DFT results

[r²SCAN+U] CoCuF6Rh [No. 7]: volume = 12 Å³ per atom
[r2SCAN] Cu3O12Rh4Y [No. 204]: volume = 10 Å³ per atom
[r2SCAN] Al5S8 [No. 216]: volume = 19 Å³ per atom
[r2SCAN] Nb9O25P [No. 5]: volume = 13 Å³ per atom; vs observed: Nb9O25P (I-4): volume = 13.31 Å³/atom (diffraction)
[r²SCAN+rVV10] Ra4VN4 [P-1]: volume = 24 Å³ per atom
[r2SCAN] CrN3Sr2 [No. 2]: volume = 16 Å³ per atom; vs observed: volume = 15.60 Å³/atom (173 K, diffraction)
[r2SCAN] La3Mg3Y2 [No. 71]: volume = 32 Å³ per atom
[r2SCAN] HfMoNiTi [No. 99]: volume = 16 Å³ per atom
[r2SCAN] FeNbV [No. 38]: volume = 14 Å³ per atom
[r²SCAN+U] AlCu2FeO4 [No. 164]: volume = 11 Å³ per atom
[r²SCAN+rVV10] GaGeTe3Tl [No. 63]: volume = 30 Å³ per atom
[r²SCAN+U] orthorhombic lithium vanadium oxyphosphate: volume = 10 Å³ per atom